Computed values

When ZnLa (Pm-3m) (constrained to the MgLa lattice) is calculated with MACE-MPA-0 (machine-learned potential), the polycrystalline longitudinal sound velocity is 3.152 km/s, the speed of sound (shear waves, polycrystal) is 1.810 km/s and the Debye temperature derived from elastic moduli is 190.2 K.
When HfPdPb (F-43m) is calculated with PET-OMAD-S (machine-learned potential), the polycrystalline longitudinal sound velocity is 3.684 km/s, the speed of sound (shear waves, polycrystal) is 1.886 km/s and the Debye temperature derived from elastic moduli is 226.2 K.
We ran PET-OMAD-S (machine-learned potential) on CoAl (R-3m) and found that its polycrystalline longitudinal sound velocity is 7.237 km/s, its speed of sound (shear waves, polycrystal) is 4.244 km/s and its Debye temperature derived from elastic moduli is 625.3 K. In the lab, CoAl (Pm-3m) shows a Debye temperature of 630 K (calorimetric, adiabatic low-temperature calorimetry).
When Cu3Au-type LiAu3 is calculated with PET-OMAD-S (machine-learned potential), the polycrystalline longitudinal sound velocity is 3.338 km/s, the speed of sound (shear waves, polycrystal) is 1.627 km/s and the Debye temperature derived from elastic moduli is 217.0 K.
We ran PET-OMAD-S (machine-learned potential) on Cu3Au-type PtCu3 and found that its polycrystalline longitudinal sound velocity is 4.509 km/s, its speed of sound (shear waves, polycrystal) is 2.144 km/s and its Debye temperature derived from elastic moduli is 310.9 K.
We ran PET-OMAD-S (machine-learned potential) on rock-salt SrO (Fm-3m) and found that its polycrystalline longitudinal sound velocity is 5.641 km/s, its speed of sound (shear waves, polycrystal) is 3.304 km/s and its Debye temperature derived from elastic moduli is 425.7 K. Experimentally, it has a longitudinal speed of sound of 5.674 km/s (rock salt, single crystal, 300 K, Hill average from single-crystal constants, ultrasonic pulse), a transverse speed of sound of 3.49 km/s (240 K, Hill average of single-crystal elastic constants) and a Debye temperature of 437.8 K (rock salt, 298 K, from elastic constants, Hill average of single-crystal elastic constants, ultrasonic pulse).
We ran DFT (PBEsol) on Y3Mg2Tl (P-3m1) and found that its polycrystalline longitudinal sound velocity is 4.032 km/s, its speed of sound (shear waves, polycrystal) is 2.265 km/s and its Debye temperature derived from elastic moduli is 252.9 K.
When L21 HfPd2Al (under an applied pressure of 4 GPa) is calculated with PET-OMAD-S (machine-learned potential), the polycrystalline longitudinal sound velocity is 4.388 km/s, the speed of sound (shear waves, polycrystal) is 1.591 km/s and the Debye temperature derived from elastic moduli is 215.1 K. In the lab, HfPd2Al (Fm-3m) at ambient pressure shows a Debye temperature of 182 K (polycrystal, calorimetric, T³ term of the low-temperature heat capacity).